Computed values

## ZnSbTe in Pmn21
AM05 results
theoretical E_gap: 0.0 eV

## Sn2PbSrO6 in Imm2
PBEsol+D3 results
theoretical E_gap: 1.5 eV

## ZnCo2ZrHf in Imm2, uniaxial strain ε = +0.75% along [010]
HSE12s results
theoretical E_gap: 0.0 eV

## GaAl2Mo3Sb3 in Fmm2
HSE06 results
theoretical E_gap: 0.0 eV

## CaAlSi in P4/nmm
HSE06 results
theoretical E_gap: 0.0 eV
observed: CaAlSi (P-6m2): band gap = 0 eV (a metal, no gap)

## NaCsAsH in P3m1
HSE06 results
theoretical E_gap: 1.6 eV

## dichlorodifluoromethane in Fdd2, external pressure of 6 GPa
HSE06+D3(BJ) results
theoretical E_gap: 7.2 eV

## In4BN2Sb3 in R3m
LDA results
theoretical E_gap: 0.0 eV